{"compound": "ZrCo6Ge3Si3", "space_group": "P-6m2", "method": "SevenNet-l3i5 (machine-learned potential)", "ΔHf [eV per atom]": -0.5}
{"compound": "CoNiAu2Sn4", "space_group": "P2/m", "method": "DFT (PBEsol)", "ΔHf [eV per atom]": -0.2}
{"compound": "InAlS3", "space_group": "Cm", "method": "rSCAN", "remark": "doubtful: it includes the strain energy of another functional's geometry", "ΔHf [eV per atom]": -0.9}
{"compound": "cubic La2O3", "method": "DFT-LDA", "remark": "doubtful: it includes the strain energy of another functional's geometry", "ΔHf [eV per atom]": -3.8, "expt.": "La2O3 (A-type, P-3m1): formation enthalpy -1793.7 kJ/mol (298 K)"}
{"compound": "Y2Ni3Ge4", "space_group": "Cmce", "method": "DFT (PBE)", "ΔHf [eV per atom]": -0.6}
{"compound": "YTaO4", "space_group": "P-4m2", "method": "AM05", "remark": "doubtful: it includes the strain energy of another functional's geometry", "ΔHf [eV per atom]": -3.1, "expt.": "YTaO4 (M' monoclinic, P2/c): formation enthalpy -2067 kJ/mol (powder, 298 K, oxide melt solution calorimetry with literature oxide enthalpies)"}
{"compound": "CsCl-type TiCu", "method": "AM05", "remark": "doubtful", "ΔHf [eV per atom]": 0.0, "expt.": "TiCu (P4/nmm): formation enthalpy -22.25 kJ/mol (calorimetry)"}
{"compound": "ordered Si2.5Ge0.5P4", "space_group": "Pm", "method": "DFT (PBE)", "ΔHf [eV per atom]": 0.1}
{"compound": "Zn6SSe5", "space_group": "R3", "method": "SevenNet-l3i5 (machine-learned potential)", "ΔHf [eV per atom]": -0.7}
{"compound": "Ga2NP", "space_group": "Amm2", "method": "DFT-LDA", "ΔHf [eV per atom]": 0.0}
{"compound": "ordered MoSe0.25Te1.75", "space_group": "P3m1", "method": "rev-vdW-DF2", "ΔHf [eV per atom]": -0.3}
{"compound": "ordered MgS0.8Se0.2", "space_group": "Cm", "method": "WC", "ΔHf [eV per atom]": -1.4}
{"compound": "Ag2CdPb", "space_group": "F-43m", "method": "DFT (PBEsol)", "ΔHf [eV per atom]": 0.1}
{"compound": "BeB12C2", "space_group": "R-3m", "method": "PET-OMAD-S (machine-learned potential)", "ΔHf [eV per atom]": 0.0}
{"compound": "B2NAs", "space_group": "R3m", "method": "PET-MAD-S 1.6 (machine-learned potential)", "ΔHf [eV per atom]": 0.1}
{"compound": "ScNbPS2", "space_group": "R3m", "method": "optB88-vdW", "ΔHf [eV per atom]": -1.5}
{"compound": "Sn3GeSe4", "space_group": "P4/mmm", "method": "PET-OMAD-S (machine-learned potential)", "ΔHf [eV per atom]": -0.4}
{"compound": "PdNiGe", "space_group": "P4/nmm", "method": "SevenNet-0 (machine-learned potential)", "ΔHf [eV per atom]": -0.5}
{"compound": "Ti2NbVN4", "space_group": "C2/m", "method": "DFT (PBE)", "remark": "doubtful: it includes the strain energy of another functional's geometry", "ΔHf [eV per atom]": -1.4}
{"compound": "PbZnSeTe", "space_group": "R3m", "method": "r2SCAN meta-GGA", "ΔHf [eV per atom]": -0.5}
{"compound": "Tl3Br2I", "space_group": "P-6m2", "method": "DFT (PBEsol)", "ΔHf [eV per atom]": -0.8}
{"compound": "Ge5C3", "space_group": "P-43m", "method": "vdW-DF-C09", "ΔHf [eV per atom]": 0.6}
{"compound": "Ba2TiSnO6", "space_group": "Pmm2", "method": "DFT (PBE)", "ΔHf [eV per atom]": -2.6}
{"compound": "Ga4As3F3", "space_group": "C2", "method": "DFT (PBE)", "ΔHf [eV per atom]": -1.0}